Cs2TlGaCl3F3 (space group R3m) by r²SCAN -> computed band gap Eg 1.49 eV
Th3Ge2 (space group P4/mbm) by r²SCAN -> computed band gap Eg 0.00 eV
rhombohedral AlInO3 (space group R3c, #161), (11-20) face, film thickness 5.2 Å by HSE06@PBE -> computed band gap Eg 3.11 eV
PbCdTe2 (space group R-3m), (10-10) surface, 7.8 Å film by PBEsol -> computed band gap Eg 0.73 eV
6R-calcium digermanide (space group R-3m, #166) by PBE -> computed band gap Eg 0.00 eV
B1 lanthanum arsenide, (001) face, film thickness 12.4 Å by PBE+SOC -> computed band gap Eg 0.00 eV
orthorhombic V2Cl (space group C222, #21), (001) face, film thickness 23.0 Å by PBE -> computed band gap Eg 0.00 eV
rhombohedral Sb2STe2 (space group R3m, #160), 2D sheet, 2-layer by HSE06@PBE -> computed band gap Eg 0.63 eV
SnBiSbTe4 (space group R3m) by PBE+rVV10L -> computed band gap Eg 0.23 eV
trigonal TiSiC2 (space group P3m1, #156), (11-20) face, film thickness 6.5 Å by RPBE -> computed band gap Eg 0.87 eV
monoclinic HfTiV2O8 (space group Cm, #8) by PBE (remark: doubtful: so small a gap may close between the k-points) -> computed band gap Eg 0.05 eV
monoclinic ordered Sn0.5Ge0.5O2 (space group P2_1/c, #14) by HSE06@PBE -> computed band gap Eg 1.97 eV
orthorhombic LaSO (space group Cmce, #64), (110) face, film thickness 5.4 Å by HSE06@PBE -> computed band gap Eg 3.24 eV; vs measured: LaSO (Cmce): optical gap 2.56 eV (the onset of absorption within the sulphur pairs, at an unstated temperature, by diffuse reflectance, on a powder)
InGa5Se6, sheet by PBE+D3(BJ) -> computed band gap Eg 2.01 eV
orthorhombic hafnium germanate (HfGeO4) (space group Cmmm, #65) by PBE -> computed band gap Eg 1.87 eV
tetragonal AuIn2 (space group P4/nmm, #129), (100) face, film thickness 8.9 Å by PBE -> computed band gap Eg 0.00 eV; vs measured: bulk AuIn2 (Fm-3m): band gap 0 eV (a metal, no gap)
monoclinic In8AlGaSb10 (space group Cm, #8) by r²SCAN -> computed band gap Eg 0.18 eV
tetragonal ordered Sr0.5Ca0.5F2 (space group P4/mmm, #123), (101) face, film thickness 6.5 Å by PBEsol -> computed band gap Eg 6.38 eV
Be2IBr3 (space group Cm) by r²SCAN+D3(BJ) -> computed band gap Eg 5.42 eV
3C-SiC (space group F-43m) by HSE06 -> computed band gap Eg 2.25 eV; vs measured: band gap 2.2 eV (3C, 298 K)
4H-germanium (space group P6_3/mmc, #194) by HSEsol -> computed band gap Eg 0.58 eV
Bi3SbSeTe5 (space group Cm) by HSE06@PBE -> computed band gap Eg 0.34 eV
tetragonal MoNi (space group P4/nmm, #129) by r²SCAN -> computed band gap Eg 0.00 eV
hafnon (hafnium silicate), (110) face, film thickness 7.0 Å by PBEsol -> computed band gap Eg 4.29 eV; vs measured: bulk HfSiO4 (amorphous): band gap 6.0 eV
ordered Cd0.5Zn0.5Cl2, 2D sheet by PBE -> computed band gap Eg 4.04 eV
trigonal InGaAlN3 (space group P3m1, #156), (11-20) face, film thickness 9.9 Å by HSE06@PBE -> computed band gap Eg 1.97 eV
Y2Al3As2, (001)-oriented film, ~14 Å thick, indexed on the ordered crystal's axes, outermost As replaced by P by PW91 -> computed band gap Eg 0.00 eV
monoclinic La2SeO6 (space group C2/c, #15) by HSE06@PBE -> computed band gap Eg 5.15 eV
eta carbide (Fe2C), (001) face, film thickness 5.6 Å by PBEsol -> computed band gap Eg 0.00 eV
rhombohedral Y2AlGaO6 (space group R3, #146) by PBE0@PBE -> computed band gap Eg 7.52 eV
rhombohedral ordered CdSe0.5S0.5 (space group R3m, #160) by PBE -> computed band gap Eg 0.62 eV
monoclinic W3NbSe2Te6 (space group Pm, #6), 2D sheet, 2-layer by r²SCAN+rVV10 -> computed band gap Eg 0.00 eV